## monoclinic InSbTe₃ (space group Cm, #8)
DFT-PBEsol results
V/N: 36.2 A^3/atom

## tetragonal AlVO₄ (space group P4̄2₁m, #113), at 4 GPa
DFT-PBEsol results
V/N: 9.4 A^3/atom

## trigonal SnGe₂Si₅ (space group P3m1, #156), at 4 GPa
DFT-PBEsol results
V/N: 21.2 A^3/atom

## cubic Zn₃As₂ (space group Ia3̄, #206)
DFT-PBE results
V/N: 21.2 A^3/atom
observed: Zn3As2 (Pn-3m): volume 19.61 Å³/atom (diffraction)

## rhombohedral CdZn₄S₄Se (space group R3m, #160)
PET-MAD-S 1.6 (machine-learned potential) results
V/N: 21.3 A^3/atom

## SnO2 (space group C2221)
DFT-PBE results
V/N: 23.6 A^3/atom
observed: SnO2 (P42/mnm): volume 11.91 Å³/atom (diffraction)

## hexagonal Pt₂Si (space group P6₃/mmc, #194)
PET-OMat-S (machine-learned potential) results
V/N: 15.2 A^3/atom
observed: Pt2Si (I4/mmm): volume 15.49 Å³/atom (diffraction)

## tetragonal SnIn₂SiO₆ (space group I4/m, #87)
DFT (LDA) results
V/N: 10.8 A^3/atom

## orthorhombic Mn₅FeSn₂ (space group Amm2, #38), +2% uniaxial deformation along [010]
DFT-PBEsol results
V/N: 13.3 A^3/atom

## trigonal HfTa₂C₃ (space group P3̄m1, #164)
revTPSS results
V/N: 11.4 A^3/atom

## cubic BaF2 (space group Fm-3m), -3% biaxial strain in the (110) plane
revTPSS results
V/N: 19.5 A^3/atom
observed: unstrained BaF2 (Fm-3m): volume 19.86 Å³/atom (diffraction)

## chalcopyrite AgGaS₂, initial space group I4̄2d
DFT-PBEsol results
V/N: 20.9 A^3/atom
observed: volume 21.30 Å³/atom (diffraction)

## orthorhombic TiSnS₄ (space group Imma, #74), biaxially strained by -3% in the (001) plane
DFT-PBE results
V/N: 21.7 A^3/atom

## rhombohedral AgAl (space group R3̄m, #166), -2% uniaxial deformation along [11̄00]
MACE-MPA-0 (machine-learned potential) results
V/N: 16.8 A^3/atom

## hexagonal Be (space group P6₃/mmc, #194), biaxially strained by +1.6% in the (0001) plane
DFT-PBE results
V/N: 8.1 A^3/atom
observed: unstrained Be (P63/mmc): volume 8.11 Å³/atom (diffraction)

## trigonal NbWSSe₃ (space group P3m1, #156)
PBE+D3(BJ) results
V/N: 19.8 A^3/atom

## rhombohedral Si₅Ge₄Sn (space group R3m, #160)
LAK results
V/N: 23.3 A^3/atom

## InGaNAs (space group R3m)
PET-OMat-S (machine-learned potential) results
V/N: 19.5 A^3/atom

## GeInSbTe4 (space group I-4m2)
DFT (LDA) results
V/N: 30.0 A^3/atom

## orthorhombic TiGeO₄ (space group Pmn2₁, #31)
DFT-PBE results
V/N: 10.2 A^3/atom

## orthorhombic HfTiSi₄ (space group Amm2, #38), -0.75% uniaxial deformation along [100]
PET-OMat-S (machine-learned potential) results
V/N: 15.4 A^3/atom

## CrTaC2 (space group R-3m), spins alternating (0001) planes
DFT-PBEsol results
V/N: 9.7 A^3/atom

## trigonal Pb₂SnHf₃O₉ (space group P3̄m1, #164)
DFT-r2SCAN results
remark: doubtful
V/N: 14.1 A^3/atom

## orthorhombic CdSc₂S₄ (space group Aem2, #39)
MACE-MPA-0 (machine-learned potential) results
V/N: 27.5 A^3/atom